Computed values

InBi, (110)-oriented slab, approx. thickness 10 Å, As instead of the outermost Bi; PW91; IP: 4.65 eV
SnGeSSe3 (space group Cm, #8), freestanding sheet, 2 ML; PBE+D3(BJ); theoretical lowest direct band-gap energy E_dir: 0.404 eV
Mg2GeSiN4 (space group Pc, #7), C dopant on a N site (site 4 of 4), sublattice concentration 1/16; PBEsol; total spin moment per cell: 0.998 μ_B; largest local spin magnetic moment μ_spin: 0.338 μ_B
MgZn2O3 (space group P63mc, #186), neutral missing Mg atom, 48-atom supercell, elemental reference states; BLYP (remark: doubtful: it includes the strain energy of another functional's geometry); defect formation enthalpy ΔH_f: 8.45 eV
(1 0 0) beta-Sn surface, 14.8 Å thick film; r2SCAN; N(E) within ~0.2 eV of E_F: 0.484 states/eV per atom
WMo, (100) film, about 8 Å thick; PBE; lattice parameter a: 4.470 Å; length of lattice vector b: 4.496 Å; average distance from each atom to its closest neighbor: 2.663 Å; thickness between the outermost atoms: 6.079 Å
Ge13Si3 (space group Cm); PBE; theoretical electronic gap between occupied and empty levels: 0.000 eV
orthorhombic V2O5 (space group Pmmn, #59); WC; theoretical largest gap near E_F: 1.736 eV; theoretical electronic gap between occupied and empty levels: 1.736 eV; vs measured: band gap 2.3 eV
(1 1 0) LiVF4 surface (space group I41/a, #88), 6.9 Å thick film; PBE (remark: doubtful: it includes the strain energy of another functional's geometry); surface energy γ: 0.35 J/m²
inverse perovskite La3InN, neutral missing N atom, supercell of 40 atoms; r2SCAN; average outward displacement of the defect's nearest neighbors: 0.121 Å; max. displacement of host atoms: 0.121 Å
(10-10) VMoO2 surface (space group P-3m1, #164), 9.5 Å thick film; PBE (remark: doubtful: the cells may differ in a second way, such as a distortion that only some of them made, so their differences needn't come from the stated change); N(E) within ~0.2 eV of E_F: 0.454 states/eV per atom
AgO (space group P21/c, #14); PBE (remark: doubtful: it relaxed to a cell whose proportions differ from the given one's by over 8%); average volume per atom: 14.3 A^3/atom; vs measured: volume 13.25 Å³/atom (diffraction)
HfTi2N3 (space group Immm, #71); PET-MAD-S 1.6 (machine-learned potential); wavenumber of the lowest-lying optical phonon at the Brillouin zone centre (negative if imaginary): 150.9 cm-1
Hg2Zn3S5 (space group P1), neutral H interstitial, 30-atom cell, from the pure elements; PBEsol (remark: doubtful); defect formation enthalpy ΔH_f: 1.79 eV
MgCdSe2 (space group P3m1); HSEsol; theoretical lowest direct band-gap energy E_dir: 2.135 eV
Na4Mg4SbP3 (space group Cm); MACE-MPA-0 (machine-learned potential); average volume per atom: 27.0 A^3/atom
MoReS4 (space group Pmmn, #59); PBEsol; N(E) within ~0.4 eV of E_F: 0.409 states/eV per atom
(11-20) CoAl surface (space group R-3m, #166), 8.0 Å thick film; PBEsol; N(E) within ~0.2 eV of E_F: 0.936 states/eV per atom; spin polarization near the Fermi level: -40.27 %; largest local spin magnetic moment μ_spin: 1.087 μ_B
(0 0 1) NiS surface (space group Fm-3m, #225), 14.0 Å thick film; PBEsol; average distance from each atom to its closest neighbor: 2.201 Å; height difference between the highest and lowest nuclei in the film: 12.77 Å; shortest nearest-neighbor distance: 2.147 Å
alpha-SnSe (space group Pnma, #62), freestanding sheet, 2 ML; LAK; theoretical lowest direct band-gap energy E_dir: 1.471 eV; vs measured: bulk SnSe (Pnma): smallest direct gap 1.3 eV (bulk)
(1 0 0) CoAuGeSi surface (space group Pmn21, #31), 3.6 Å thick film; PBEsol; theoretical bandgap energy: 0.00 eV
ZrTa2C3 (space group Pmmm), neutral C vacancy (site 4 of 4), 24-atom cell; PBE; N(E) within ~0.4 eV of E_F: 0.268 states/eV per atom
ordered In0.5Ga0.5Sb (space group P3m1, #156); PW91 (remark: doubtful: it includes the strain energy of another functional's geometry); ΔH_f: -0.12 eV/atom
PbCaH4 (space group Pmn21, #31); r2SCAN; average volume per atom: 13.0 A^3/atom
beta-TaNO (space group P21/c), (001) surface, 7.7 Å film; PBE; EA: 4.92 eV
(1 1 0) B1 MgO surface, 6.0 Å thick film; PBE (remark: doubtful: it includes the strain energy of another functional's geometry); surface energy γ: 2.11 J/m²; vs measured: MgO (Fm-3m): mean surface energy 1.2 J/m² (approximate experimental value)
half-Heusler TiPtSn (space group F-43m), neutral Ti vacancy, 24-atom cell; PBE; theoretical largest gap near E_F: 0.562 eV; theoretical electronic gap between occupied and empty levels: 0.000 eV
(11-20) GeS surface (space group R3m, #160), 9.4 Å thick film; HSE06@PBE; theoretical lowest direct band-gap energy E_dir: 1.381 eV; vs measured: bulk GeS (Pnma): smallest direct gap 1.59 eV (single crystal, 295 K, photoreflectance)
(0 1 0) ordered In0.5Al0.5N surface (space group Cm, #8), 8.3 Å thick film; BLYP+D3; EA: 3.79 eV
ordered Pt2Si0.75Ge0.25 (space group P4/mmm, #123); PBE; ΔH_f: -0.63 eV/atom
W2SSe3 (space group P-6m2); r2SCAN+D3(BJ); lattice parameter a: 3.264 Å; lattice constant c: 25.82 Å
Mn2Fe2Co (space group C2/m); r2SCAN; N(E) within ~0.2 eV of E_F: 0.866 states/eV per atom; spin polarization near the Fermi level: 46.94 %; largest local spin magnetic moment μ_spin: 2.480 μ_B